Computed values

Formula & Symmetry & Method & Result & expt. \\
\hline
CuAl2-type Mn$_2$B & - & PET-OMat (a learned potential that was trained on PBE), at its own relaxed structure and not DFT's & cell volume per atom 8.8 Å3/atom & volume 9.29 Å³/atom (diffraction) \\
CdSb & Pbca & revPBE & formation energy per atom -0.06 eV per atom & formation enthalpy -14.4 kJ/mol (298 K) \\